First-principles data

crystal & symmetry & case & lab value & functional & remark & result \\
\hline
tetragonal rutile VO2 & - & - & - & r²SCAN+rVV10 & - & total magnetic moment per atom 0.33 Bohr magnetons per atom \\
monoclinic Ti4Si3Ge & P2/m, no. 10 & (001) in-plane biaxial strain of +2.4%, no out-of-plane cell relaxation & - & PW91 & - & computed band gap Eg 0.00 eV \\
orthorhombic Ag3Sb & Pmm2, no. 25 & - & volume = 18.93 Å³/atom (diffraction) & AM05 & - & average volume per atom 18.8 Å^3/atom \\
monoclinic TaNbN2 & C2, no. 5 & -3.6% [100] uniaxial strain & - & PBE & - & orientationally averaged effective hole mass (harmonic average) 0.762 m_0; energy relative to the unstrained structure 29.30 meV per atom; uniaxial stress σ (positive in tension) -24.13 GPa \\
γ-CuI & F-43m & -0.75% biaxial strain in the (111) plane & unstrained CuI (F-43m): static permittivity = 6.5 & PBEsol & doubtful & static dielectric constant ε0 7.7 \\
orthorhombic HfTiSi2 & Pmc21, no. 26 & -2% [010] uniaxial strain & - & MACE-MPA-0 (machine-learned potential) & - & energy relative to the unstrained structure 5.650 meV per atom; uniaxial stress σ (positive in tension) -5.678 GPa \\
Ti3Co3GeSi2 & P-62m & - & - & PBEsol & - & density of states within about 0.2 eV of the Fermi energy 0.740 states/eV per atom \\
monoclinic In2Al8P5Sb5 & Cm, no. 8 & - & - & PET-OMAD-S (machine-learned potential) & - & average volume per atom 25.2 Å^3/atom \\
rhombohedral InAlO3 & R32, no. 155 & - & - & GW (G0W0 from PBE) & - & computed direct band gap 4.590 eV \\
triclinic Na4TeO5 & P-1, no. 2 & -2.4% biaxial strain parallel to (100) & Na4TeO5 (P-1): a = 5.563, b = 5.714, c = 8.462 Å (on the paper's own axes) & PBE & - & length of lattice vector a 5.804 Å; cell parameter along the b axis 5.676 Å; length of lattice vector c 8.425 Å; density 4.029 g/cm³; average nearest-neighbor distance 2.103 Å; shortest center-to-vertex distance in the Na coordination polyhedron 2.285 Å \\
ThCr2Si2-type LaNi2As2 & - & at 1.5 gigapascals & - & PBE & - & density of states within about 0.2 eV of the Fermi energy 0.446 states/eV per atom \\
Mg2ZnO3 & P3m1 & P3m1 order with 33% unlike pairs & - & HSE06@PBE & - & computed band gap Eg 3.95 eV \\
hexagonal CaMg4Sc & P-6m2, no. 187 & - & - & PBE & - & average volume per atom 25.7 Å^3/atom \\
monoclinic Y2HfTiO7 & Cm, no. 8 & - & - & PBEsol & - & average volume per atom 15.2 Å^3/atom \\
monoclinic Sb2O5 & P21/c, no. 14 & -1.6% biaxial strain parallel to (100) & - & PBEsol & doubtful: this method may have relaxed the cell to another structure than the given one & electron effective mass 0.20 m_0 \\
Ga2AlInSb4 & Pmm2 & +4.5% uniaxial strain along [010], other dimensions held & - & PBE & doubtful & energy relative to the unstrained structure 14.99 meV per atom \\
tetragonal TaSbO5 & I4mm, no. 107 & at 2.5 gigapascals & - & r2SCAN & doubtful & orientationally averaged effective hole mass (harmonic average) 1.440 m_0 \\
trigonal InScO3 & P3m1, no. 156 & - & - & PBEsol & - & average volume per atom 11.7 Å^3/atom \\
ZrCSi2Te8 & P3m1 & - & - & rev-vdW-DF2 & - & heat of formation 0.69 eV/atom \\
LaCeBr6 & P-6 & -2% uniaxial strain along [11-20] & - & PBE & - & total magnetic moment per atom 0.12 Bohr magnetons per atom \\
trigonal Na3TaNb2O9 & P-3m1, no. 164 & +2% biaxial strain parallel to (0001) & - & HSE06@PBE & - & computed direct band gap 3.753 eV \\
orthorhombic GeSiO4 & Pmn21, no. 31 & - & - & PBE & - & heat of formation -2.09 eV/atom \\
tetragonal IrMn & P4/mmm, no. 123 & - & - & TPSS & - & total magnetic moment per atom 0.00 Bohr magnetons per atom \\
hexagonal WSSe & P-6m2, no. 187 & -2% biaxial strain parallel to (0001) & - & PBE+D3(BJ) & - & strain component in the direction normal to (0001) 0.697 % \\